Calculated properties

chalcopyrite lithium indium telluride in I-42d by DFT-HSE06 => volume per atom 33.1 Å^3/atom
PdTaY2S6 in P21/m by r²SCAN+rVV10 => volume per atom 19.8 Å^3/atom
AsSe2 in C2 by r²SCAN+rVV10 => volume per atom 26.5 Å^3/atom
W3SiN5 in P-3 by DFT-r2SCAN => volume per atom 10.5 Å^3/atom
FeMnSbO6 in P21/c by r²SCAN+U => volume per atom 10.6 Å^3/atom
NiScO3 in Cmcm by r²SCAN+U => volume per atom 10.7 Å^3/atom
InZnGeN3 in Pna21 by DFT-r2SCAN => volume per atom 12.7 Å^3/atom
GaCu3O3 in P1 by DFT-r2SCAN => volume per atom 10.9 Å^3/atom
Os4Co3KO12 in Im-3 by DFT-r2SCAN => volume per atom 10.4 Å^3/atom
Cs2Hg(TeO3)2 in C2/m by DFT-r2SCAN => volume per atom 21.4 Å^3/atom
SiP2N4S in Pnma by r²SCAN+rVV10 => volume per atom 10.7 Å^3/atom
Cd2BeTe3 in Cmc21 by r²SCAN+rVV10 => volume per atom 29.9 Å^3/atom
Bi2O3 in P63 by DFT-r2SCAN => volume per atom 22.0 Å^3/atom; vs measured: Bi2O3 (P-421c): volume = 16.91 Å³/atom (diffraction)
Te2S3 in C2 by r²SCAN+rVV10 => volume per atom 28.4 Å^3/atom
lanthanum monogermanide in P21/c, non-spin-polarized by DFT-r2SCAN => volume per atom 27.6 Å^3/atom; vs measured: LaGe (Cmcm): volume = 26.46 Å³/atom (diffraction)
CoFe2 in P-3m1 by DFT-r2SCAN => volume per atom 11.5 Å^3/atom